Within PBE+D3, inverse spinel cobalt ferrite in No. 74 (remark: D3 may have made this false) is found to have an a-axis lattice constant of 5.904 Å, a lattice constant b of 5.804 Å and a length of lattice vector c of 8.324 Å. Within LDA, InLa4SbS9 in No. 92 is found to have an a-axis lattice constant of 10.067 Å and a length of lattice vector c of 27.846 Å. In the lab, InLa4SbS9 (P41212) shows a = 10.273, c = 28.312 Å (293 K, diffraction). Within r2SCAN+D4, Na6Si3OS8 in No. 14 is found to have an a-axis lattice constant of 6.755 Å, a lattice constant b of 14.256 Å, a length of lattice vector c of 17.381 Å and a unit-cell angle β of 112.40 deg. Hf3Ge2 in No. 127 was studied in revTPSS, where its a-axis lattice constant equals 7.080 Å and its length of lattice vector c equals 3.653 Å. Measurements on it find a = 7.06, c = 3.72 Å (U3Si2 type). Within BEEF-vdW, MoSi2-type Al2Os is found to have an a-axis lattice constant of 3.183 Å and a length of lattice vector c of 8.342 Å. Experiment gives it a = 3.162, c = 8.302 Å. Within MS2, C15 Laves phase Ir2Ce is found to have an a-axis lattice constant of 7.514 Å. Experiment gives it a = 7.571 Å (C15 Cu2Mg type). Within HSE06+D3, ErFeO3 (erbium orthoferrite) in No. 62 is found to have an a-axis lattice constant of 5.532 Å, a lattice constant b of 7.515 Å and a length of lattice vector c of 5.191 Å. As measured, ErFeO3 (Pnma) has a = 5.593, b = 7.602, c = 5.269 Å (295 K, powder XRD, on the paper's own axes). calcite-type VBO3 in R-3c was studied in r2SCAN, where its a-axis lattice constant equals 4.620 Å and its length of lattice vector c equals 14.519 Å. Experimentally, it has a = 4.573, c = 14.32 Å (diffraction).